Computed values

Task: estimate the band alignment in G0W0 (on r2SCAN's bands) result for the (001) surface of Cs3(CO3)Cl [Pnma].
Answer: G₀W₀ ionisation potential (IP) 5.81 eV and G0W0 electron affinity of the most stable surface 0.07 eV

Q: What does r²SCAN give for SrLuCuS3 [Cmcm]?
A: The computed bandgap energy is 1.6 eV.

Task: estimate the an optimally tuned hybrid (PBE-based) result for La2Be2O5 [C2/c].
Answer: tuned short-range exact-exchange admixture 26.3 % and spread of the WF selected for tuning 1.40 Å²

Q: What does BEEF-vdW, on RPBE's structures give for Ge5 Ti6 (010) [Ibam, no. 72]?
A: The O adsorption energy (BEEF-vdW) is -2.56 eV.

Task: estimate the r²SCAN result for FeRe2O8 [C2/m].
Answer: ρ 5.23 g cm⁻³, E_compound − E_competing phases 0 meV per atom, crystal binding energy relative to isolated atoms 5.57 eV per atom and total DOS at the Fermi energy 0.08 per eV per atom

Q: What does r²SCAN give for C2 Hf1 N1 Nb2 [Immm, no. 71]?
A: The formation energy is -1.0 eV per atom.

Q: What does r²SCAN give for Cu2 Ga1 Ti1 [Fm-3m, no. 225]?
A: The atomic volume is 13 Å³/atom.

Task: estimate the r²SCAN result for Au1 Nb4 [R-3m, no. 166] (remark: the magnetic order is undecided).
Answer: magnetization M 0.1 μ_B/atom

Q: What does r2SCAN+rVV10 give for Sr1 Te5 Zn4 [P3m1, no. 156]?
A: The atomic volume is 32 Å³/atom.

Q: What does r2SCAN+D4 give for germanium(II) selenide [Cmcm, no. 63]?
A: The computed band gap Eg of an isolated single layer is 1.03 eV.

Q: What does r²SCAN give for ordered ZnSe0.8S0.2 [I-4m2, no. 119]?
A: The bulk modulus B is 68 GPa.

Task: estimate the r²SCAN result for the (001) surface of Sb(SO4)F3 [P212121] (remark: on (001), next to O and Sb).
Answer: DFT-r2SCAN energy of side-by-side H2 dissociation products -1.01 eV

Q: What does r²SCAN give for Cu2 O7 Sr4 [Cmmm, no. 65]?
A: The self-trapping energy EST for electrons is 0.09 eV, the electron polaron level below the CBM is 0.61 eV and the electron self-trapping energy at a metal or metalloid site is 0.09 eV.

Q: What does r²SCAN give for hexagonal tantalum disilicide (10-13)?
A: The electron work function is 4.7 eV.
Experiment gives TaSi2 (P6222) a work function of 4.71 eV (298 K).

Task: estimate the r²SCAN result for argentic oxide [P42/mmc, no. 131].
Answer: ρ 7.08 g cm⁻³, E_compound − E_competing phases -36 meV per atom, crystal binding energy relative to isolated atoms 3.00 eV per atom and total DOS at the Fermi energy 0.42 per eV per atom
In the lab, AgO (P21/c) shows a density of 7.483 g/cm³ (298 K).

Task: estimate the r²SCAN result for O48 Pb15 Ru1 Zr16 [P1, no. 1].
Answer: shear elastic modulus 60 GPa and Young's modulus (Y) 153 GPa

Q: What does r²SCAN give for Ti15VN16 [Im-3m]?
A: The formation energy is -1.9 eV per atom.

Q: What does r²SCAN give for yavapaiite-type BaGe(PO4)2 (11-2)?
A: The surface energy γ is 0.7 J m⁻².

Task: estimate the HSE06 result for O1 Se1 Zr1 [P213, no. 198].
Answer: formation energy -2.5 eV per atom

Q: What does r²SCAN give for Ti2Ga2Al [P4/m]?
A: The atomic volume is 16 Å³/atom.

Task: estimate the r²SCAN result for Al1 Cu1 Hg2 Se4 (102) [I-4, no. 82].
Answer: surface energy γ 0.3 J m⁻²

Task: estimate the r²SCAN result for Ag4 Sr3 Zn4 [Immm, no. 71].
Answer: ρ 6.00 g cm⁻³, E_compound − E_competing phases 34 meV per atom, crystal binding energy relative to isolated atoms 2.31 eV per atom and total DOS at the Fermi energy 0.50 per eV per atom

Q: What does r2SCAN+rVV10 give for Li2 O6 Te1 W1 [P21/c, no. 14]?
A: The ρ is 5.86 g cm⁻³, the E_compound − E_competing phases is -1 meV per atom and the crystal binding energy relative to isolated atoms is 5.17 eV per atom.
Experiment gives Li2 O6 Te1 W1 (P21/c) a density of 5.729 g/cm³ (calculated from unit cell).

Task: estimate the r2SCAN+rVV10 result for Ga2 Mg2 S4 Se1 [P3m1, no. 156].
Answer: shear elastic modulus 26 GPa and Young's modulus (Y) 65 GPa

Task: estimate the HSE06 result for rhombohedral lanthanum aluminium oxide [R-3c, no. 167].
Answer: computed smallest direct gap 5.52 eV, computed electronic band gap Eg with SOC included 5.48 eV, ρ 6.55 g cm⁻³ and E_compound − E_competing phases -44 meV per atom
In experiments on it, the band gap is 5.6 eV (perovskite) and the density is 6.51 g/cm³ (pseudocubic perovskite, single crystal, 298 K).

Task: estimate the r²SCAN result for Cr6 Ge6 Sc1 [Amm2, no. 38].
Answer: highest magnetic moment on any atom 2.66 μ_B, net magnetization 0.00 T, magnitude of the spin polarisation P at the Fermi energy 0.00 % and energy of the lowest non-ferromagnetic order relative to the ferromagnetic state -205 meV per magnetic atom

Q: What does r2SCAN+U give for Mg1 O20 Ti11 [Cm, no. 8]?
A: The highest magnetic moment on any atom is 0.66 μ_B, the net magnetization is 0.00 T and the energy of the lowest non-ferromagnetic order relative to the ferromagnetic state is -2 meV per magnetic atom.

Q: What does r²SCAN give for alpha-cristobalite SiO2 [P41212]?
A: The r2SCAN electronic dielectric constant is 2.20.
Experiment gives it an electronic permittivity of 2.21 (in the basal plane).

Task: estimate the DD-r2SCANH with spin-orbit coupling result for Li1 O8 Sb3 [P21/c, no. 14].
Answer: bandgap difference (lowest direct − fundamental, DD-r2SCANH) 0.00 eV

Q: What does r²SCAN give for ZrAl3-type Pd3Tl (116) [I4/mmm, no. 139]?
A: The surface energy γ is 1.3 J m⁻².

Task: estimate the r²SCAN result for Ge1 O8 Sn6 [F-43m, no. 216].
Answer: magnetization M 0.0 μ_B/atom

Task: estimate the r²SCAN result for B2 LaZn.
Answer: formation energy -0.3 eV per atom
As measured, it has a formation enthalpy of -59.99 kJ/mol (powder, 298 K, solution calorimetry in liquid tin).